Within HSE06, ordered Zr2Sn0.75Ge0.25 (P422) is found to have a DOS within ~0.4 eV of E_F of 0.359 states/eV per atom, a Voigt–Reuss–Hill shear modulus of 79.19 GPa, a Young's modulus (Voigt–Reuss–Hill average) of 192.8 GPa, a second-order elastic constant C11 of 200.7 GPa, a second-order elastic constant C12 of 71.35 GPa and a second-order elastic constant C13 of 62.37 GPa. YNaSe2 (P-3m1) was studied in r²SCAN, where its E_f equals -1.97 eV/atom. Fe6PbSi (P4/mmm) was studied in PET-OMat-S (machine-learned potential), where its volume per atom equals 12.7 Å3/atom. InAu2Bi (Pm) was studied in MS1, where its E_f equals -0.15 eV/atom. YNiB2 (Amm2) was studied in LDA, where its volume per atom equals 13.0 Å3/atom. RbIrTe2 (P63/mmc) was studied in HSE06 (remark: doubtful: it includes the strain energy of another functional's geometry), where its E_f equals -0.68 eV/atom. InAl3As2SbP (Pm) was studied in WC, where its calculated direct band gap equals 0.488 eV. Within HSE06, Sc2TaNbGe2 (P-4m2) is found to have a lowest optical phonon frequency at Γ (imaginary shown as negative) of 120.1 1/cm. Within LDA, Ti2Co (I4/mmm) (at 8 GPa) is found to have a DOS within ~0.2 eV of E_F of 0.947 states/eV per atom, an average Fermi velocity of 2.599 10⁵ m/s and a largest local magnetic moment (spin contribution) of 0.000 μ_B. Within PBEsol0, TiSi3O8 (Cmmm) is found to have a calculated band-gap energy of 4.30 eV. Within r²SCAN, Hg4STeSe2 (Cm) is found to have a theoretical density of 7.742 g/cm³, an average nearest-neighbor distance ⟨d_NN⟩ of 2.636 Å, an a of 16.26 Å, a unit-cell edge length b of 4.401 Å, a c of 7.563 Å and a conventional-cell β of 117.4 deg. Fe3Al2Ge (P-3m1) (in the Fe3Al2Si lattice) was studied in WC, where its calculated band-gap energy equals 0.00 eV. Y2Cu2In (Immm) was studied in r²SCAN, where its calculated band-gap energy equals 0.00 eV. MgCdH2O2F2 (Pm) was studied in PBEsol, where its Voigt–Reuss–Hill shear modulus equals 34.21 GPa, its Young's modulus (Voigt–Reuss–Hill average) equals 90.96 GPa, its Poisson's ratio (Hill) equals 0.329, its longitudinal sound speed in the polycrystalline material equals 5.582 km s⁻¹ and its aggregate shear-wave velocity V_S equals 2.816 km s⁻¹. Within r²SCAN, IrCoNi2Si2 (P4mm) (in the IrPdNi2Si2 lattice) is found to have a DOS within ~0.2 eV of E_F of 0.591 states/eV per atom, a spin polarization around the Fermi energy of -65.34 % and a largest local magnetic moment (spin contribution) of 1.467 μ_B. YHBrI (P63mc) was studied in LDA, where its second-order elastic constant C13 equals 10.93 GPa, its second-order elastic constant C33 equals 38.96 GPa, its second-order elastic constant C44 equals 9.35 GPa and its Poisson's ratio (Hill) equals 0.244. FePdPt2 (P4/mmm) (ε_[110] = -1.5%, uniaxial) was studied in LAK, where its net magnetic moment μ equals 1.19 μ_B/atom. Within vdW-DF3-opt1, 4Hb-TaS2 (P63/mmc) is found to have a DOS within ~0.4 eV of E_F of 0.521 states/eV per atom. Experimentally, unstrained TaC (Fm-3m) has a volume of 11.04 Å³/atom (diffraction). Within HSE06, B1 TaC ((110) biaxial strain, ε = +0.8%) is found to have a volume per atom of 11.1 Å3/atom. Within SevenNet-l3i5 (machine-learned potential), In3Al2Sb2As3 (R3m) is found to have a lowest optical phonon frequency at Γ (imaginary shown as negative) of 28.00 1/cm. Ga4PAs2Sb (I-4) (-3% uniaxial strain along [110]) was studied in HSE06 (remark: without LO-TO splitting), where its highest-frequency Γ mode without LO–TO splitting equals 354 1/cm. Within WC, RbK2TeH (P4/mmm) is found to have a calculated direct band gap of 2.770 eV. Ge2Sn5C (Pmm2) was studied in LDA, where its E_f equals 0.44 eV/atom. When ZnSiP2 (I-42d) is measured, the electronic permittivity is 9.68 (along c, 300 K, infrared reflectivity) and the refractive index is 3.06 (at 900 nm, in the basal plane, 300 K). chalcopyrite ZnSiP2 (I-42d) was studied in r²SCAN, where its lowest optical phonon frequency at Γ (imaginary shown as negative) equals 109.3 1/cm, its average electronic part of the relative permittivity equals 9.488 and its mean long-wavelength refractive index equals 3.080. Within r²SCAN, Cs3KRb2Au3I3 (Cm) is found to have a theoretical density of 4.476 g/cm³, an average nearest-neighbor distance ⟨d_NN⟩ of 3.546 Å, an a of 8.939 Å, a unit-cell edge length b of 15.48 Å, a c of 8.981 Å and a conventional-cell β of 109.4 deg. TaNb5 (Cmmm) was studied in PET-OMat-S (machine-learned potential), where its lowest optical phonon frequency at Γ (imaginary shown as negative) equals 108.1 1/cm. Within MACE-MPA-0 (machine-learned potential), Na2MgSnSe4 (I-4) (remark: doubtful: it relaxed to a cell whose proportions differ from the given one's by over 8%) is found to have a volume per atom of 30.6 Å3/atom. Within optB88-vdW, NbZn6Sn (P4/mmm) is found to have a volume per atom of 17.0 Å3/atom. LiSi2As3 (Imm2) was studied in SevenNet-l3i5 (machine-learned potential) (remark: without LO-TO splitting), where its highest-frequency Γ mode without LO–TO splitting equals 392 1/cm. Within rVV10, ordered GaTe0.5S0.5 (P63mc) (under 2 GPa pressure) is found to have a calculated band-gap energy of 0.36 eV. Within LDA, Ca6MgCd3Ga2 (I4mm) is found to have an E_f of -0.39 eV/atom. Within LDA, Li2PtH6 (Fm-3m) is found to have a volume per atom of 7.7 Å3/atom.